Calculated properties

At the WC level, ZrTiNi2Si4 (Pm) shows a DOS within ~0.2 eV of EF of 0.326 states/eV per atom.
In experiments on Fe (Im-3m), the shear modulus is 78 GPa (polycrystal, 300 K), the Young's modulus is 210 GPa (welded) and the C11 is 234 GPa (bcc, single crystal, 298 K). At the r²SCAN level, bcc Fe (Im-3m) shows a DOS within ~0.2 eV of EF of 0.735 states/eV per atom, an average electron speed at the Fermi level of 4.494 10⁵ m/s, a spin polarisation near the Fermi level of -66.51 %, a GH of 68.24 GPa, an E_Hill of 181.5 GPa and a second-order elastic constant C11 of 226.9 GPa.
According to LDA, VSnSe4 (P-3m1) (-2.4% biaxial strain in the (0001) plane) (remark: doubtful: the average over energy may be far from the value at the Fermi level itself, and can even change the other way) has a DOS within ~0.2 eV of EF of 0.454 states/eV per atom.
According to PBE, PdAgAl4 (P4/mmm) (on the lattice of PdCuAl4) has a DOS within ~0.2 eV of EF of 0.317 states/eV per atom.
According to PBEsol, CuMnS2 (R-3m) (remark: not the ground state) has a DOS within ~0.2 eV of EF of 0.270 states/eV per atom, an average electron speed at the Fermi level of 6.313 10⁵ m/s, a spin polarisation near the Fermi level of 98.43 % and a maximum atom-resolved spin moment of 4.291 Bohr magnetons.
According to PBEsol, LaIrGe3 (I4mm) has a DOS within ~0.2 eV of EF of 0.286 states/eV per atom.
At the PBE level, titanium nitride (TiN) (+1.6% uniaxial strain along [111]) shows a DOS within ~0.2 eV of EF of 0.431 states/eV per atom, an average electron speed at the Fermi level of 6.895 10⁵ m/s, a total energy per atom referenced to zero strain of 3.019 meV atom⁻¹ and an axial stress under uniaxial loading (tensile positive) of 6.670 GPa.
At the PBEsol level, SeMoO6 (P4/mmm) (at 7.5 GPa) shows a DOS within ~0.2 eV of EF of 0.383 states/eV per atom.
At the PBE+D3(BJ) level, LiZn2 (P6/mmm) shows a DOS within ~0.2 eV of EF of 0.249 states/eV per atom and an average electron speed at the Fermi level of 10.61 10⁵ m/s.
According to revPBE+SOC, PtCd2 (Fm-3m) has a DOS within ~0.2 eV of EF of 0.325 states/eV per atom and an average electron speed at the Fermi level of 9.981 10⁵ m/s.
At the revTPSS level, ScBP2 (P-3m1) shows a DOS within ~0.2 eV of EF of 0.452 states/eV per atom.
At the PBEsol level, Cd4MnSe5 (R3m) (remark: doubtful: the average over energy may be far from the value at the Fermi level itself, and can even change the other way) shows a DOS within ~0.2 eV of EF of 0.011 states/eV per atom.
According to PBE, Ge5Si3C2 (R3m) (-3% biaxial strain in the (0001) plane) has a DOS within ~0.2 eV of EF of 0.167 states/eV per atom.
According to PBE, Ag2Cu3NiSn2 (R3m) (at 4.5 GPa) has a DOS within ~0.2 eV of EF of 0.329 states/eV per atom.
At the PBE level, TiNbC2 (P4/mmm) (at 1.5 GPa) shows a DOS within ~0.2 eV of EF of 0.324 states/eV per atom and an average electron speed at the Fermi level of 6.225 10⁵ m/s.
At the PBE level, PtSe (Fm-3m) shows a DOS within ~0.2 eV of EF of 0.506 states/eV per atom, an average electron speed at the Fermi level of 11.15 10⁵ m/s, a GH of 33.10 GPa, an E_Hill of 91.57 GPa, a second-order elastic constant C11 of 261.7 GPa and a second-order elastic constant C12 of 65.65 GPa.